First-principles data

According to DFT (PBEsol), Pd12AuSn3 [P4/mmm, no. 123] has a mass density of 12.21 g/cm³, an average nearest-neighbor distance ⟨dNN⟩ of 2.783 Å, a unit cell dimension a of 3.968 Å, a lattice constant c of 15.80 Å and a mean distance between the gold site and the 12 closest atoms of 2.798 Å.

According to HSE06 hybrid DFT, Sb2Se2S [R3m, no. 160] has a calculated Eg (direct) of 0.536 eV and a directionally averaged hole effective mass (harmonic mean) of 0.275 m₀. As measured, Sb2Se2S (alloy, Pnma) has a band gap of 1.25 eV (nanostructure, optical absorption).

At the DFT (PBEsol) level, Cu2CdSiS4 [I-42m, no. 121] shows a me* of 0.17 m₀.

At the MACE-MPA-0 (machine-learned potential) level, HfNb6P4 [P-6m2, no. 187] (remark: doubtful: the cell is unstable against strain in DFT) shows a compression modulus of 222 GPa.

According to r2SCAN+SOC, CsBiSSe [R3m] has a me* of 0.25 m₀.

At the DFT-LDA level, KAg3HfTe4 [P-43m, no. 215] shows a formation energy per atom of -0.36 eV atom⁻¹.

According to rVV10, Ag2MnGeS4 [I-4, no. 82] (spins parallel) has a maximum local spin moment of 4.124 μ_B.

According to DFT (PBEsol), GdPd2Si2 [I4/mmm, no. 139] has a density of states within about 0.2 eV of the Fermi energy of 0.561 states/eV per atom, an electron spin polarization in an energy window around EF of -13.28 % and a maximum local spin moment of 7.002 μ_B.

At the rVV10 level, Cd3Sn2Se2Te3 [C2/m, no. 12] shows a density of states within about 0.2 eV of the Fermi energy of 0.175 states/eV per atom.

According to MACE-MPA-0 (machine-learned potential), Ru2CoNi4 [Imm2, no. 44] has a compression modulus of 228 GPa.

At the SevenNet-0 (machine-learned potential) level, NbW4Mo2 [Cm, no. 8] (+3% biaxial strain in the (001) plane) shows a volume per atom of 16.7 A^3/atom.

At the HSE06 hybrid DFT level, La2NP [P4/nmm, no. 129] (remark: doubtful: it includes the strain energy of another functional's geometry) shows a formation energy per atom of -1.47 eV atom⁻¹.